First-principles data

At the MACE-MPA-0 (machine-learned potential) level, ordered Ga0.25Al0.75N (P-43m) shows a volume of 10.9 A^3/atom.

At the PBE level, Ca2NH (P-3m1) shows a cell length a of 3.514 Å, a unit-cell edge length c of 6.178 Å, a density ρ of 2.392 g/cm3, a nearest-neighbor distance averaged over all atoms of 2.479 Å, a shortest H nearest-neighbour distance of 2.717 Å and a distance from hydrogen to the furthest atom in its first coordination sphere of 2.717 Å.

At the HSE06 level, a sheet of InSe (+2% equibiaxial in-plane strain) shows a conduction band minimum below the vacuum level of 4.52 eV.

According to GW (G0W0 from PBEsol), anatase-type ZrO2 (I4_1/amd) has a calculated lowest direct band-gap energy E_dir of 5.981 eV. In experiments on ZrO2 (monoclinic, P21/c), the smallest direct gap is 5.3 eV (electron energy loss spectroscopy).

According to rev-vdW-DF2, Mn2SrAs2 (P-3m1) (remark: not the ground state) has a magnetization M of 0.92 μB/atom.

At the PBEsol level, HgCdSeTe (P3m1) shows a volume of 31.5 A^3/atom.

At the r2SCAN level, Ta2O5 (Pmm2) (+2.25% [001]/[100] shear strain) shows a nearest-neighbor distance averaged over all atoms of 1.931 Å, a shortest O nearest-neighbour distance of 1.912 Å and a distance from oxygen to the furthest atom in its first coordination sphere of 2.144 Å.

According to MACE-MPA-0+D3(BJ) (machine-learned potential), Sn4ZrS10 (P-3m1) has a formation energy per atom of -0.77 eV atom⁻¹.

At the PBEsol level, Ge2Si (Imm2) (at 2 GPa) shows a volume of 21.2 A^3/atom.

According to PBE, Ga2InN3 (R3) (+2.4% biaxial strain in (0001), no Poisson relaxation) has a hole effective mass m_h* harmonically averaged over directions of 0.201 m_e, an energy relative to the unstrained structure of 15.74 meV atom⁻¹ and an average in-plane stress (tensile positive) of 7.757 GPa.

According to PET-OMat-S (machine-learned potential), CuMg4O5 (I4/mmm) (-1% (001) biaxial strain) has a volume of 9.5 A^3/atom.

At the PBE level, SnHfSr2O6 (I4/m) (uniaxially strained by -3% along [110]) shows a CBM effective mass of 0.39 m_e.

According to PBEsol, TaLaO4 (P-4m2) has a formation energy per atom of -3.02 eV atom⁻¹.

According to PBE+D3(BJ), CuCaOS (Pmmm) has a Fermi velocity averaged over the Fermi surface of 5.907 10⁵ m/s.

According to PET-OMat-S (machine-learned potential), wurtzite GaN (P6_3mc) (+1% (0001) biaxial strain) has a volume of 11.9 A^3/atom. In the lab, unstrained GaN (P63mc) shows a volume of 11.52 Å³/atom (diffraction).

According to PBE, wurtzite ZnSe (P63mc) (+1% biaxial strain in the (0001) plane) (remark: without LO-TO splitting) has a maximum zone-center phonon frequency (no LO-TO splitting) of 202 cm-1. When unstrained ZnSe (zinc blende, F-43m) is measured, the highest zone-centre phonon is 205 cm⁻¹ (powder, 300 K, Raman scattering).